First-principles data

formula & space group & system & theory & remark & volume [Å³ per atom] & experiment \\
\hline
CrCdO$_{2}$ & No. 166 & - & PET-OMat-S (machine-learned potential) & - & 13 & - \\
Co$_{2}$SiGe & No. 4 & - & PET-OMat-S (machine-learned potential) & - & 12 & - \\
GaB$_{2}$As$_{3}$ & No. 186 & - & GGA-PBEsol & - & 16 & - \\
Fe2Ni7 & P-31m & - & EAM (force field) & - & 11 & - \\
Ga2Al3P5 & R3m & +1.2% uniaxial strain along [11-20] & PET-MAD-S 1.6 (machine-learned potential) & - & 21 & - \\
PbAl$_{2}$HfO$_{6}$ & No. 38 & - & GGA-PBEsol & - & 11 & - \\
2H beta-GaSe & - & -0.5% uniaxial strain parallel to [0001] & r2SCAN+D3(BJ) & - & 24 & unstrained GaSe (P63/mmc): volume = 24.24 Å³/atom (diffraction) \\
ScTiPd & No. 189 & - & PET-OMat-S (machine-learned potential) & - & 19 & - \\
MgScTi$_{4}$Co$_{6}$ & No. 139 & - & GGA-PBEsol & - & 13 & - \\
FeNO$_{4}$ & No. 5 & - & PET-OMat-S (machine-learned potential) & - & 13 & - \\
Nb3Hf3GeSi2 & P-62m & - & GAM & - & 17 & - \\
Ti$_{2}$AlN MAX phase & - & -0.8% uniaxial strain parallel to [0001] & PET-OMat-S (machine-learned potential) & - & 13 & - \\
AgZnCdTlS4 & Ama2 & - & r²SCAN & - & 24 & - \\
Nd$_{2}$FeCrO$_{6}$ & No. 123 & - & GGA-PBEsol & - & 11 & - \\
ZnInGeN3 & Cc & - & GGA-PBEsol & - & 13 & - \\
Ga$_{2}$SSe$_{2}$ & No. 160 & - & rVV10 & - & 22 & - \\
Sn$_{2}$TaTe$_{6}$ & No. 12 & - & r2SCAN+rVV10 & - & 31 & - \\
InGa$_{2}$ & No. 139 & +1% biaxial strain parallel to (001) & BEEF-vdW & doubtful: the k-mesh, or the interpolation on it, may be too coarse & 23 & - \\
LaNiAs$_{2}$ & No. 129 & +2% biaxial strain parallel to (001) & GGA-PBEsol & - & 20 & - \\
Hg$_{4}$Se$_{3}$Te & No. 160 & - & CHGNet 0.3.0 (machine-learned potential) & - & 32 & - \\
Pd4CuAu & C2/m & - & PET-OMAD-S (machine-learned potential) & - & 14 & - \\
Zn$_{2}$Hg$_{2}$SSe$_{3}$ & No. 156 & - & PET-MAD-S 1.6 (machine-learned potential) & - & 25 & - \\
Pb$_{3}$Te$_{2}$Br$_{2}$ & No. 12 & -1.5% biaxial strain parallel to (001) & PET-MAD-S 1.6 (machine-learned potential) & - & 38 & - \\
CsCaSbCl$_{6}$ & No. 149 & - & PET-OMat-S (machine-learned potential) & - & 38 & - \\